Calculated properties

Compound & Space group & Case & Functional & Remark & Ionization potential (IP) [eV] & lab value \\
\hline
ordered CrCl₁.₅Br₁.₅ & - & 2D sheet & DFT-PBE & doubtful & 6.28 & - \\
monoclinic RbInBr₄ & P2₁/c, monoclinic & (010) slab, 7.2 Å thick layer & DFT-r2SCAN & - & 6.83 & - \\
Si₃AsP₂ & - & 2D sheet & PBE+D3(BJ) & - & 5.66 & - \\
orthorhombic TiSiO₄ & Cmmm, orthorhombic & (010) slab, 15.9 Å thick layer & DFT-PBE & - & 7.52 & - \\
orthorhombic V₂O₅ & Pmmn, orthorhombic & (010) slab, 5.8 Å thick layer & DFT-HSE06 & - & 7.67 & - \\
Al₄In₂TeSe₃S₂ & - & 2D sheet & DFT (LDA) & doubtful & 6.19 & - \\
orthorhombic Si₃GeSn₂ & Imm2, orthorhombic & (100) slab, H-terminated 4.1 Å slab & HSE06@PBE & - & 5.23 & - \\
SnSSe & P3m1 & sheet, 2 layers & PBE+D3(BJ) & - & 6.25 & - \\
zincblende Si₀.₅Ge₀.₅ & - & (110) slab, H-terminated 13.8 Å slab & DFT-PBEsol & - & 4.40 & - \\
orthorhombic SnO & Pmn2₁, orthorhombic & 2D sheet, layer count 2 & HSE06@PBE & - & 5.78 & SnO (P4/nmm): ionisation energy = 4.65 eV (film, p-type, measured in air, photoelectron spectroscopy in air) \\
wurtzite BN & - & (11-20) slab, 6.4 Å thick layer & DFT-PBE & - & 6.47 & - \\
trigonal MoSSe & P-3m1, trigonal & 2D sheet, 1 layer thick & DFT (LDA) & doubtful & 5.52 & - \\
trigonal CdMnTe₂ & P3m1, trigonal & (11-20) slab, 4.5 Å thick layer & DFT-HSE06 & not the ground state & 5.69 & - \\
Be3ZnSTeSe2 & Cm & (010) surface, 11.4 Å film & DFT-PBE & - & 5.83 & - \\
trigonal ZnHg₂S₂Se & P3m1, trigonal & (11-20) slab, 4.2 Å thick layer & DFT-PBE & - & 5.76 & - \\
monoclinic AgAlSSe & Cc, monoclinic & (010) slab, 4.1 Å thick layer & DFT-r2SCAN & - & 6.34 & - \\
orthorhombic SrZrO₃ & Pnma, orthorhombic & (100) slab, 11.6 Å thick layer & PW91 & - & 5.59 & - \\
rhombohedral BaSrNF & R3m, rhombohedral & (11-20) slab, 5.8 Å thick layer & PBE+D4 & - & 2.20 & - \\
2H-WTe₂ & P6₃/mmc, hexagonal & 2D sheet, layer count 4 & DFT (LDA) & - & 4.78 & - \\
rhombohedral ScZnInO₄ & R3m, rhombohedral & (11-20) slab, 6.8 Å thick layer & DFT-PBEsol & - & 5.48 & - \\
monoclinic ordered In₀.₂₅Ga₀.₇₅P₀.₅As₀.₅ & Cm, monoclinic & (010) slab, 10.0 Å thick layer & DFT-PBEsol & - & 5.09 & - \\
cubic KBH₄ & F-43m, cubic & (001) slab, 10.0 Å thick layer & DFT-HSE06 & - & 7.58 & - \\
rhombohedral ordered Sc₀.₇₅Al₀.₂₅N & R-3m, rhombohedral & (11-20) slab, 7.8 Å thick layer & SCAN & - & 3.45 & - \\
P & - & 2D sheet & WC & - & 6.01 & - \\
AlAs & - & (110) slab, 10.1 Å thick layer & DFT (LDA) & - & 5.52 & AlAs (F-43m): ionisation energy = 6 eV \\
hexagonal K₃Sb & - & (0001) slab, 10.7 Å thick layer & HSE06@PBE & - & 2.72 & K3Sb (phase not stated): ionisation energy = 2.6 eV (film, photoelectric threshold energy, photoemission threshold) \\
monoclinic BiSb₃Se₃Te₃ & Cm, monoclinic & 2D sheet, 1 layer thick & rev-vdW-DF2 & - & 5.38 & - \\
B1 AlN & - & (110) slab, 7.2 Å thick layer & DFT-HSE06 & - & 5.30 & AlN (P63mc): ionisation energy = 9.5 eV (air-exposed epitaxial film, unchanged after sputter and anneal, synchrotron ARUPS) \\
alpha-GeSe & Pnma, orthorhombic & 2D sheet, layer count 2 & DFT (LDA) & - & 4.43 & GeSe (orthorhombic layered, Pnma): ionisation energy = 5.48 eV (XPS) \\
rhombohedral ordered Cd₀.₅Hg₀.₅Se₀.₅Te₀.₅ & R3m, rhombohedral & (11-20) slab, 6.8 Å thick layer & DFT-PBE & - & 5.27 & - \\
Ga3AlAs4 & Cm & (010) surface, 10.2 Å film & PW91 & - & 5.08 & - \\
CaMgSi & Pnma & (001) surface, 12.4 Å film & DFT-HSE06 & doubtful: the step to a band edge, which was taken from another method's bands, may not hold here & 2.73 & - \\